Compound, Symmetry, Functional, Volume [Å³ per atom], lab value
rutile magnesium difluoride, P4₂/mnm, SCAN, 10.7, volume 10.87 Å³/atom (diffraction)
SrY2Te4, C2/m, r2SCAN+rVV10, 36.5, -
monoclinic SbI₂Cl, P2₁, r2SCAN+rVV10, 38.5, -
monoclinic sodium tetratungstate (Na₂W₄O₁₃), P2₁, r2SCAN, 13.6, -
triclinic CuSiO, P-1, r2SCAN, 13.6, -
MgGaAt5, P-1, r2SCAN+rVV10, 43.1, -
monoclinic Si₃As₂Se₃, P2₁, r2SCAN+rVV10, 23.7, -
CsSiNH4F14, P21, r2SCAN, 13.2, -